Experimentally, unstrained CdS (F-43m) has a volume of 24.81 Å³/atom (diffraction).
Task: estimate the DFT-LDA result for cubic cadmium(II) sulfide (space group F$\bar{4}$3m, No. 216) (+2% uniaxial strain along [110]).
Answer: volume 24.2 Å³/atom

Task: estimate the PET-OMAD-S (machine-learned potential) result for ordered SnHgSe$_{0.5}$Te$_{1.5}$ (space group Cmmm, No. 65).
Answer: volume 27.7 Å³/atom

Task: estimate the DFT (r2SCAN) result for Ba2Cu2PSbF2 (space group P4mm).
Answer: volume 21.2 Å³/atom

Task: estimate the PET-OMat-S (machine-learned potential) result for WTiSn2Se8 (space group C2/m).
Answer: volume 26.6 Å³/atom

Q: What does DFT (r2SCAN) give for lead sulfide (Pb$_6$S$_5$) (space group C2/m, No. 12)?
A: The volume is 27.8 Å³/atom.

Q: What does vdW-DF-C09 give for potassium hafnium tantalum oxide (K$_2$HfTaO$_6$) (space group P4/mmm, No. 123)?
A: The volume is 13.4 Å³/atom.

Task: estimate the r2SCAN-L result for nickel zinc nitride (Ni$_6$Zn$_2$N) (space group P4/mmm, No. 123).
Answer: volume 10.9 Å³/atom

Experimentally, ZnS (P63mc) has a volume of 19.81 Å³/atom (diffraction).
Task: estimate the DFT (r2SCAN) result for wurtzite zinc(II) sulfide (space group P6$_3$mc, No. 186).
Answer: volume 19.6 Å³/atom

In experiments on Sn (I41/amd), the volume is 27.06 Å³/atom (298 K, diffraction).
Q: What does hybrid DFT (HSE06) give for elemental tin (space group Cmcm, No. 63)?
A: The volume is 37.9 Å³/atom.

Q: What does r2SCAN-L give for calcium platinum zinc germanide (CaPt$_2$ZnGe) (space group P4/nmm, No. 129)?
A: The volume is 18.8 Å³/atom.

Measurements on FeTe (P63/mmc) find a volume of 17.67 Å³/atom (diffraction).
Q: What does DFT (r2SCAN) give for iron monotelluride (space group P6$_3$/mmc, No. 194)?
A: The volume is 20.0 Å³/atom.

Q: What does DFT-LDA give for Ba$_4$Co intermetallic (space group Pm$\bar{3}$m, No. 221)?
A: The volume is 37.8 Å³/atom.

When FeAl (Pm-3m) is measured, the volume is 12.32 Å³/atom (diffraction).
Task: estimate the MS0 result for CsCl-type iron monoaluminide (remark: doubtful: the cells may be in different spin or electronic states, so their differences needn't come from the stated change).
Answer: volume 11.5 Å³/atom

Task: estimate the hybrid DFT (HSE06) result for V$_2$MnSrK$_2$O$_8$ (space group P$\bar{3}$m1, No. 164).
Answer: volume 14.5 Å³/atom

Task: estimate the r2SCAN-L result for NiCuYBaO$_5$ (space group P4mm, No. 99).
Answer: volume 12.2 Å³/atom

Q: What does SevenNet-0 (machine-learned potential) give for V$_4$Ru$_3$Co intermetallic (space group P4/mmm, No. 123)?
A: The volume is 13.2 Å³/atom.